Simulation summary

Formula & Space group & Case & Theory & Remark & Result & experiment \\
\hline
VGeO$_4$ & I$\bar{4}$, #82 & - & r2SCAN & - & maximum site-projected spin moment 0.798 Bohr magnetons & - \\
ZnMg$_2$O$_3$ & Immm, #71 & - & LDA & - & computed minimum vertical band gap 3.593 eV & - \\
ordered Mg$_{0.5}$Hg$_{0.5}$S & C2/m, #12 & - & HSE06@PBE & - & computed minimum vertical band gap 3.134 eV & - \\
Al$_4$As$_3$Bi & P$\bar{4}$3m, #215 & - & MACE-MPA-0 (machine-learned potential) & - & formation enthalpy -0.27 eV/atom & - \\
Zn$_2$CdTe$_3$ & Cc, #9 & - & r2SCAN & - & volume 30.6 Å³/atom & - \\
AlBiSb$_2$S$_6$ & R3m, #160 & - & rVV10 & - & m$_h$* (harmonic average over directions) 0.683 m_0 & - \\
InAu$_3$ & Pmmn, #59 & at 9 GPa & PET-OMAD-S (machine-learned potential) & - & volume 16.8 Å³/atom & InAu3 (Pmmn) at ambient pressure: volume 17.98 Å³/atom (diffraction) \\
MgCd3S3Se & P3m1 & at 3 GPa & SCAN & - & volume 24.3 Å³/atom & - \\
Ga4InAs5 & I-4m2 & - & PET-OMAD-S (machine-learned potential) & without LO-TO splitting & maximum zone-center phonon frequency (no LO-TO splitting) 263 cm^-1 & - \\
scheelite SrWO4 & I41/a & - & r2SCAN & - & volume 14.7 Å³/atom & - \\
ZnAu$_5$Ca & I$\bar{4}$m2, #119 & - & HSE06 & - & formation enthalpy -0.42 eV/atom & - \\
AlNaGeO$_4$ & I$\bar{4}$, #82 & - & SCAN+rVV10 & doubtful & m$_h$* (harmonic average over directions) 3.073 m_0 & - \\
TaCrBa$_2$O$_6$ & Fm$\bar{3}$m, #225 & - & r2SCAN & not the ground state & formation enthalpy -3.12 eV/atom & - \\
AlNiMoW & F$\bar{4}$3m, #216 & - & LDA & - & computed electronic band gap 0.00 eV & - \\
Ga$_4$B$_3$As$_7$ & R3m, #160 & - & MS1 & - & computed minimum vertical band gap 0.628 eV & - \\
AlGa$_2$InP$_4$ & P3m1, #156 & - & GFN1-xTB (tight binding) & - & frequency of the lowest Γ-point optical mode (negative values denote imaginary frequencies) 46.04 cm^-1 & - \\
VRbN$_2$ & Fd$\bar{3}$m, #227 & - & PBEsol & - & incompressibility 111 GPa & - \\
YZrNb2Ge2 & P4mm & - & r2SCAN & - & calculated density 7.106 g/cc; mean NN distance 2.814 Å; a 3.937 Å; unit-cell parameter c 7.706 Å; average Zr-site bond length (13 nearest neighbors) 3.231 Å & - \\
L12 SnPt$_3$ & - & +2% biaxial strain in the (001) plane & rev-vdW-DF2 & - & frequency of the lowest Γ-point optical mode (negative values denote imaginary frequencies) 67.39 cm^-1 & - \\
Nb$_2$Cu$_4$TlKS$_8$ & Pm, #6 & +1% biaxial strain in the (100) plane & HSE06 & - & computed minimum vertical band gap 2.500 eV & - \\
BaSr3Ca2O6 & C2/m & - & PBEsol & doubtful & conduction-band effective mass 0.52 m_0 & - \\
NbZr$_3$O$_8$ & P$\bar{4}$3m, #215 & - & PBEsol & - & D(E) averaged from about 0.4 eV below to about 0.4 eV above E$_F$ 0.464 states/eV per atom & - \\
PdNiReSe$_6$ & P312, #149 & - & r2SCAN+rVV10 & - & formation enthalpy -0.19 eV/atom & - \\
Cu$_2$GeTe$_3$ & Imm2, #44 & -2.25% uniaxial strain along [001], other dimensions held & r2SCAN & without LO-TO splitting & maximum zone-center phonon frequency (no LO-TO splitting) 225 cm^-1 & - \\